rhombohedral Al5 As4 In2 P3 [#160] by r2SCAN meta-GGA -> computed band gap Eg 1.2 eV
SrSi2 [P63mc] by optB88-vdW -> cell volume per atom 24 A^3/atom [observed: SrSi2 (P4132): volume 23.26 Å³/atom (diffraction)]